Simulation summary

The (101) surface of Ga₂Nb₂Ti (space group P4/mbm) (12.4 Å film) was studied in mBEEF, where its WF equals 4.0 eV. Ag₂F₄ORuS (space group Cm) was studied in HSE06, where its calculated bandgap energy equals 0.8 eV. Within r2SCAN, the (100) surface of FrCdP (space group P4/nmm) (15.7 Å film) is found to have an ionization potential of 3.0 eV. Fe at the Pt position (FePt) (12-fold site) in Al₂CuPt₂Ti (space group P2/m) (1 in 12) was studied in SOGGA, where its DOS within ~0.4 eV of EF equals 0.504 states/eV per atom, its near-EF spin polarization equals -13.83 % and its highest spin magnetic moment among all atomic sites equals 2.372 Bohr magnetons. Within r2SCAN, AsBGaSb (space group Pmm2) is found to have a DOS within ~0.4 eV of EF of 0.053 states/eV per atom. MoWPt4 (space group Pmmn) was studied in r2SCAN, where its lattice parameter a equals 2.765 Å, its cell parameter along the b axis equals 3.966 Å, its cell length c equals 16.62 Å, its mass density equals 19.32 g/cm3, its mean nearest-neighbour (NN) spacing equals 2.732 Å and its avg. distance from Pt to its 12 NNs equals 2.782 Å. Na substituting for In (6-fold site) in In3Se4 (space group R-3m) (1 in 12) was studied in r2SCAN+D3(BJ), where its DOS within ~0.4 eV of EF equals 0.100 states/eV per atom. Within r2SCAN, N at the O position (NO) in IK₂LaO₆ (space group Fm3̄m) (16.7% N) is found to have a lattice parameter a of 8.567 Å, a mean separation between the doped site and its nearest neighbour (NN) of 1.945 Å and a relative change in mean atomic volume of 2.562 %. A nanosheet of CoMnO₄ (space group C2/m) (1 layer) was studied in r2SCAN+D3(BJ), where its highest spin magnetic moment among all atomic sites equals 2.678 Bohr magnetons. Within r2SCAN, the (001) surface of AsCrPd (space group Pnma) (7.5 Å film) (remark: doubtful: it includes the strain energy of another functional's geometry) is found to have a γ_surf of 1.2 J m⁻². Within r2SCAN+SOC, the (001) surface of Ag₂AlBaSe₄ (space group I222) (12.0 Å film) (remark: doubtful: it includes the strain energy of another functional's geometry) is found to have a γ_surf of 0.4 J m⁻². The (100) surface of Ir₂SnU₂ (space group P4/mbm) (11.4 Å film) was studied in LDA, where its calculated bandgap energy equals 0.0 eV. Within PBEsol+DMFT, the (100) surface of Cu₂O₃Zn (space group Pmmn) (3.9 Å film) is found to have a largest long-lived d-shell local moment in the paramagnetic state of 0.842 Bohr magnetons and a largest equal-time local magnetic moment of any d shell of 0.939 Bohr magnetons. Within PET-OMAD-S (machine-learned potential), vanadium at the Ta position (site 3 of 4) in N₅NbTa₄ (space group Cm) (1 in 12) is found to have an energy of substitution of 0.2 eV. W at the Nb position (WNb) in C₂N₂NbZr₃ (space group R3̄m) (1 in 4) was studied in r2SCAN+SOC (remark: doubtful: it includes the strain energy of another functional's geometry), where its energy of substitution equals 1.6 eV. Within r2SCAN, Al₅Ni₂Pt₂Ru (space group P4mm) is found to have a volume per atom of 13 Å³ per atom. As at the O position (AsO) (5-fold site) in orthorhombic CaO₃Ti (1 in 24) was studied in r2SCAN, where its calculated largest Eg near the Fermi energy equals 0.805 eV and its calculated energy separation between the highest filled and lowest empty states equals 0.675 eV. Experimentally, undoped CaO3Ti (Pnma) has a band gap of 3.4 eV (single crystal). P₃SbSn₂Zn₂ (space group P1) was studied in PBEsol (remark: doubtful: the gap is so narrow that the bands may be inverted), where its reciprocal of the direction-averaged inverse hole effective mass equals 0.077 mₑ. Within r2SCAN-L, a neutral Na vacancy (site 1 of 3) in Na3HgF6 (space group R3) (30-atom cell, from the pure elements) (remark: doubtful: it includes the strain energy of another functional's geometry) is found to have a formation enthalpy of 6.1 eV. A neutral Fe-on-Pb antisite in Sr2FePbO6 (space group P21/c) (40-atom cell, from the pure elements) was studied in PBEsol (remark: not the ground state), where its formation enthalpy equals -1.2 eV. Cu2CdSiTe4 (space group Pmn21) was studied in SevenNet-l3i5+D3(BJ) (machine-learned potential), where its E_f equals -0.1 eV atom⁻¹. PtSc₂Sn (space group P4/mmm) was studied in r2SCAN, where its volume per atom equals 20 Å³ per atom. Within optPBE-vdW, Pd₃Si (space group I4̄) (remark: doubtful: it includes the strain energy of another functional's geometry) is found to have an E_f of -0.5 eV atom⁻¹. As measured, Pd3Si (Pnma) has a formation enthalpy of -252.3 kJ/mol. Within PBEsol, PdSeTe (space group P2₁/m) is found to have a volume per atom of 22 Å³ per atom.